- HoIr₂ (Fd3̄m): PBE+D3 a-axis lattice constant 7.490 angstrom [experiment: a = 7.49 Å (C15 Cu2Mg type)]
- Nd₁₀OSe₁₄ (I4₁/acd): revTPSS a-axis lattice constant 15.656 angstrom, unit-cell edge length c 20.642 angstrom [experiment: a = 15.598, c = 20.629 Å (293 K, diffraction)]
- Ba₂Cu₃O₄Cl₂ (I4/mmm): BLYP a-axis lattice constant 5.605 angstrom, unit-cell edge length c 14.899 angstrom [experiment: a = 5.517, c = 13.808 Å (diffraction)]
- sulvanite (Cu₃VS₄): PBE+U a-axis lattice constant 5.445 angstrom [experiment: a = 5.38 Å (H2_4, diffraction)]
- CsDyCdSe₃ (Cmcm): r²SCAN a-axis lattice constant 4.269 angstrom, unit cell dimension b 16.134 angstrom, unit-cell edge length c 11.140 angstrom [experiment: a = 4.242, b = 15.827, c = 11.083 Å (153 K, diffraction, on the paper's own axes)]
- calcite-type ZnCO₃: LAK a-axis lattice constant 4.677 angstrom, unit-cell edge length c 15.102 angstrom [experiment: a = 4.653, c = 15.026 Å (smithsonite)]
- CsNbB2O6 (Pmn21): revTPSS a-axis lattice constant 7.617 angstrom, unit cell dimension b 4.024 angstrom, unit-cell edge length c 9.833 angstrom [experiment: a = 7.527, b = 3.988, c = 9.717 Å (diffraction, on the paper's own axes)]
- Ba2YInSe5 (Cmc21): SCAN a-axis lattice constant 4.280 angstrom, unit cell dimension b 18.962 angstrom, unit-cell edge length c 13.414 angstrom [experiment: a = 4.252, b = 18.74, c = 13.271 Å (153 K, diffraction, on the paper's own axes)]
- Cu12Sb4S13 (I-43m): HSE a-axis lattice constant 10.400 angstrom [experiment: a = 10.34 Å (tetrahedrite)]
- ZnMn₂O₄ (I4₁/amd): rVV10 a-axis lattice constant 5.761 angstrom, unit-cell edge length c 9.403 angstrom [experiment: a = 5.72, c = 9.245 Å (hetaerolite)]
- NaSc(SeO₃)₂ (Pnma): r2SCAN0 a-axis lattice constant 12.761 angstrom, unit cell dimension b 5.455 angstrom, unit-cell edge length c 8.103 angstrom [experiment: a = 12.807, b = 5.465, c = 8.141 Å (298 K, diffraction, on the paper's own axes)]
- rocksalt EuS: rev-vdW-DF2 a-axis lattice constant 5.794 angstrom [experiment: a = 5.968 Å (cubic, 298.15 K)]
- Tl₂BiP₂S₇ (C2/c): r2SCAN+D4 a-axis lattice constant 23.114 angstrom, unit cell dimension b 6.722 angstrom, unit-cell edge length c 18.675 angstrom, β 120.97 °
- spinel Ni₃S₄: GGA-PBE a-axis lattice constant 9.458 angstrom [experiment: a = 9.48 Å]
- EuCdGeSe₄ (Ama2): revPBE+D3 a-axis lattice constant 10.513 angstrom, unit cell dimension b 10.311 angstrom, unit-cell edge length c 6.676 angstrom [experiment: a = 10.752, b = 10.627, c = 6.674 Å (293 K, X-ray diffraction, on the paper's own axes)]
- zincblende CuCl: HSEsol a-axis lattice constant 5.343 angstrom [experiment: a = 5.41 Å (cF8)]